Crystal	Symmetry	Case	Theory	Remark	Result	experiment
CoNiCuSn	P21/m	-1.5% uniaxial strain along [001]	GGA-PBE	-	magnetic moment 0.32 μB per atom	-
Ca5ZnO6	P-3m1	-	LDA	-	density 4.032 g/cm³; mean distance to the nearest neighbour 2.305 Å; lattice constant a 3.291 Å; lattice constant c 15.88 Å; mean distance from the Ca site to its 6 nearest neighbours 2.340 Å	-
InCoO₃	Pm3̄m	-	SevenNet-l3i5 (machine-learned potential)	-	volume 10.2 Å³ per atom	-
Mn₂Fe₃	Fmmm	-	MACE-MPA-0 (machine-learned potential)	without LO-TO splitting	highest zone-center phonon 235 cm⁻¹	-
ditungsten carbide	P3̄1m	+1.5% isotropic strain within the (0001) plane	GGA-PBE	-	volume 12.8 Å³ per atom	-
CuAl₅	R3̄c	-	GGA-PBEsol	-	formation energy 0.02 eV per atom	-
CaBAs	C2/m	-3.6% isotropic strain within the (001) plane	r²SCAN	-	lattice constant a 8.069 Å; lattice constant b 3.479 Å; lattice constant c 9.422 Å; density 3.330 g/cm³; mean distance to the nearest neighbour 2.219 Å; shortest distance from As to its first shell of neighbours 2.430 Å	-
α-MgPd3	I4/mmm	-	GGA-PBE	-	density of states within about 0.2 eV of the Fermi level 0.895 states/eV per atom	-
Ca2In	Pnma	+1% biaxial strain in the (001) plane	GGA-PBEsol	-	longest distance from Ca to its first shell of neighbours 3.951 Å; strain normal to the (001) plane -0.595 %	-
W₂MoGe₃Si₃	Cm	-0.75% isotropic strain within the (001) plane	GGA-PBE	-	lattice constant a 12.23 Å; lattice constant b 4.613 Å; lattice constant c 4.665 Å; density 9.838 g/cm³; mean distance to the nearest neighbour 2.615 Å; shortest distance from Si to its first shell of neighbours 2.563 Å	-
NaSbBr4	-	sheet	AM05	-	electron affinity 4.65 eV	-
TaMo₃	Pmma	-	r2SCAN+D3(BJ)-ATM+SOC	-	density of states within about 0.4 eV of the Fermi level 0.457 states/eV per atom	-
MgTa2O6	P42/mnm	+1.6% uniaxial strain along [001]	GGA-PBEsol	-	lattice constant a 4.706 Å; lattice constant c 9.328 Å; density 7.751 g/cm³; mean distance to the nearest neighbour 1.997 Å; shortest distance from Mg to its first shell of neighbours 2.065 Å; longest distance from Mg to its first shell of neighbours 2.127 Å	unstrained MgTa2O6 (P42/mnm): a = 4.719, c = 9.213 Å (polycrystal, X-ray diffraction)
MnFeCo₆	P4/mmm	-	MACE-MPA-0 (machine-learned potential)	-	volume 11.3 Å³ per atom	-
W₂SeTe₃	P6̄m2	P3m1 site ordering, fraction of unlike pairs = 0%	rev-vdW-DF2	-	volume 24.2 Å³ per atom	-
Li₅PS₄Cl₂	Amm2	+1% isotropic strain within the (001) plane	GGA-PBEsol	-	energy relative to the unstrained cell 0.672 meV/atom; mean in-plane stress, positive in tension 0.648 GPa	-
rutile (titanium dioxide)	-	under +0.75% shear between [100] and [001]	PW91	-	calculated smallest direct gap 1.836 eV	unstrained TiO2 (rutile, P42/mnm): smallest direct gap 3.2 eV
FePI	Pmn2₁	-	r²SCAN	-	hole mass (harmonic mean over directions) 0.651 m_e; shear modulus (Hill average) 65.02 GPa; Young's modulus (Hill average) 156.4 GPa; Poisson's ratio (Hill average) 0.203; longitudinal speed of sound in a polycrystal 5.186 km/s	-
AlGa₄P₃As₂	R3m	-	PET-OMat-S (machine-learned potential)	without LO-TO splitting	highest zone-center phonon 409 cm⁻¹	-
ZnC2Se2	Pc	-	GGA-PBEsol	-	lattice constant a 5.231 Å; lattice constant b 4.406 Å; lattice constant c 6.840 Å; density 5.454 g/cm³; mean distance to the nearest neighbour 1.814 Å; β of the conventional cell 107.2 °	-
TiTaVSi₆	P2	[010] axis strained uniaxially by +2%	r²SCAN	-	longest distance from Ta to its first shell of neighbours 2.718 Å; mean transverse strain -0.281 %	-
vanadium dioxide	Fm3̄m	-	AM05	-	magnetic moment 0.33 μB per atom	-
Pb₂CuIn	P4/mmm	-	MACE-MPA-0 (machine-learned potential)	-	elastic constant C44 9.31 GPa; Poisson's ratio (Hill average) 0.430; longitudinal speed of sound in a polycrystal 2.317 km/s; transverse speed of sound in a polycrystal 0.814 km/s; elastic Debye temperature 93.40 K	-
LaCdGe	P-6m2	-	GGA-PBE	-	volume 26.1 Å³ per atom	-
cubic Li3Bi	Fm-3m	-	GW (G₀W₀@LDA)	-	calculated band gap 0.93 eV	band gap 0.7 eV (thermal gap)
SrZrTe3	P63/mmc	-	PET-OMat-S (machine-learned potential)	-	lowest optical phonon at the zone centre (negative if imaginary) -68.32 cm⁻¹	-
WCu	P4/mmm	-1% isotropic strain within the (001) plane	GGA-PBE	-	density of states within about 0.2 eV of the Fermi level 0.762 states/eV per atom; mean Fermi velocity 5.054 10⁵ m/s; energy relative to the unstrained cell 2.571 meV/atom	-
cubic potassium hexachlorostannate	-	[111] axis strained by +2%, remaining dimensions unchanged	PBE0@PBE	-	calculated band gap 4.57 eV	-
CdZn₃STe₃	Pm	-	GGA-PBE	-	shortest distance from Te to its first shell of neighbours 2.647 Å; longest distance from Te to its first shell of neighbours 2.859 Å	-
zinc telluride	P6₄22	+2.25% isotropic strain within the (0001) plane	LDA	-	lowest optical phonon at the zone centre (negative if imaginary) 42.31 cm⁻¹	-
AuTlTe₂	I4̄m2	-0.75% isotropic strain within the (001) plane	revPBE	-	mean Fermi velocity 6.564 10⁵ m/s	-
3R-ScCuO₂	-	6 GPa	r2SCANh	-	calculated smallest direct gap 3.288 eV	ScCuO2 (3-layer polytype, R-3m) at ambient pressure: optical gap 3.88 eV (powder, UV-vis absorption spectra)